DFT results

- MgZr$_{4}$Co$_{5}$ (space group P4/mmm): DFT (r2SCAN) (remark: doubtful) cell volume per atom 16.1 Å^3/atom
- HfSi$_{4}$C$_{4}$Sn (space group Cm), -1.5% biaxial strain parallel to (001): PET-MAD-S 1.6 (machine-learned potential) cell volume per atom 13.4 Å^3/atom
- strontium chromium rhenium oxide (space group Fm-3m): DFT (PBEsol) (remark: doubtful) cell volume per atom 11.6 Å^3/atom
- Ti$_{2}$V$_{2}$CN$_{3}$ (space group Cmmm), +3.6% axial strain in the [001] direction: DFT (PBEsol) cell volume per atom 9.2 Å^3/atom
- TiNi$_{3}$Si$_{2}$ (space group C2/m): hybrid DFT (HSE06) cell volume per atom 12.2 Å^3/atom
- HgI (space group I4/mmm), -2% biaxial strain in the (001) plane: vdW-DF-cx (remark: doubtful: it relaxed to a cell whose proportions differ from the given one's by over 8%) cell volume per atom 32.3 Å^3/atom [measured: unstrained HgI (I4/mmm): volume = 35.39 Å³/atom (diffraction)]
- Cd2SnS3 (space group C2/m), Immm order: DFT (PBEsol) cell volume per atom 21.0 Å^3/atom
- Ruddlesden-Popper distrontium titanate, +4.5% axial strain in the [110] direction: PET-OMat-S (machine-learned potential) cell volume per atom 14.3 Å^3/atom [measured: unstrained Sr2TiO4 (I4/mmm): volume = 13.58 Å³/atom (diffraction)]
- Ta$_{5}$W$_{2}$ (space group C2/m): r²SCAN+rVV10 cell volume per atom 17.2 Å^3/atom
- NaClF$_{6}$ (space group R-3m): hybrid DFT (HSE06) cell volume per atom 14.5 Å^3/atom
- Zr$_{3}$TiC$_{2}$Sn$_{2}$ (space group P3m1), +3.6% axial strain in the [11-20] direction: hybrid DFT (HSE06) cell volume per atom 17.4 Å^3/atom
- Y6ScAlN8 (space group P2/m): DFT (r2SCAN) cell volume per atom 13.5 Å^3/atom
- Hf$_{2}$NbGe$_{2}$ (space group P4/mbm): DFT (PBEsol) cell volume per atom 17.6 Å^3/atom
- Ti$_{3}$Ni$_{4}$Ge$_{4}$ (space group Immm), P = 6 GPa: DFT (r2SCAN) cell volume per atom 13.3 Å^3/atom
- MoSi2-type Ti$_{2}$Pd (space group I4/mmm), +1.5% axial strain in the [001] direction: PET-OMat-S (machine-learned potential) cell volume per atom 16.2 Å^3/atom [measured: unstrained Ti2Pd (I4/mmm): volume = 16.00 Å³/atom (diffraction)]
- ZrTiN$_{2}$ (space group P3m1): DFT (r2SCAN) cell volume per atom 10.8 Å^3/atom
- BeZnSeTe (space group I-4m2): PET-OMAD-S (machine-learned potential) cell volume per atom 22.2 Å^3/atom
- ZrV$_{2}$Se$_{4}$ (space group Cm): DFT (r2SCAN) cell volume per atom 21.2 Å^3/atom
- TiMoCo$_{4}$Ag$_{2}$ (space group P-4m2): hybrid DFT (HSE06) cell volume per atom 12.8 Å^3/atom
- Hf4Zr4Mo3WIr4 (space group P-43m), +3% biaxial strain in the (001) plane: PET-MAD-S 1.6 (machine-learned potential) cell volume per atom 18.5 Å^3/atom
- Li$_{4}$HF$_{3}$ (space group Pm-3m), -0.75% axial strain in the [111] direction: PET-MAD-S 1.6+D3(BJ) (machine-learned potential) cell volume per atom 7.7 Å^3/atom
- MgCdTe$_{2}$ (space group P-4m2): DFT (r2SCAN) cell volume per atom 34.5 Å^3/atom
- YTeF (space group P6$_{3}$/mmc): DFT (PBEsol) cell volume per atom 23.8 Å^3/atom
- ZnS (space group P3m1), -0.8% biaxial strain in the (11-20) plane: DFT (r2SCAN) cell volume per atom 19.4 Å^3/atom [measured: unstrained ZnS (8-layer polytype, P63mc): volume = 19.71 Å³/atom (diffraction)]